Computed values

Task: estimate the DFT-r2SCAN result for MgIr2N6 [Cmmm, #65].
Answer: volume 11.4 Å³ per atom

Q: What does r2SCAN+D3(BJ) give for ZrSnTe4 [Cmc21, #36] (+0.75% uniaxial deformation along [010])?
A: The volume is 32.1 Å³ per atom.

In the lab, CaIrO3 (Cmcm) shows a volume of 11.34 Å³/atom (diffraction).
Q: What does DFT-r2SCAN give for calcium iridate (CaIrO3) [P6322, #182]?
A: The volume is 13.5 Å³ per atom.

Q: What does r2SCAN+D3(BJ)+SOC give for La5Cd2Sn [I4/mcm, #140]?
A: The volume is 31.6 Å³ per atom.

Experimentally, unstrained CsErCdTe3 (Cmcm) has a volume of 36.59 Å³/atom (293 K, diffraction).
Task: estimate the SevenNet-l3i5 (machine-learned potential) result for CsErCdTe3 [Cmcm, #63] (-0.75% uniaxial deformation along [001]).
Answer: volume 38.8 Å³ per atom

Q: What does DFT-HSE06 give for KVCl6 [F-43m, #216]?
A: The volume is 30.2 Å³ per atom.

Q: What does DFT (LDA) give for CdZnS2 [P4/mmm, #123]?
A: The volume is 17.3 Å³ per atom.

Q: What does DFT-r2SCAN give for SrCuSn2Ge [I4mm, #107]?
A: The volume is 23.7 Å³ per atom.